DFT results

r2SCAN+D3(BJ) predicts that Al_{Mg} in Cl4 Mg1 Zn1 (P-4m2) (1 in 4) has a substitutional energy of 3.73 eV.
optB88-vdW predicts that the (110) face of bcc Mo (11.0 Å film) has an E_vac − EF of 4.77 eV. Measurements on it find a work function of 4.95 eV ((110) face).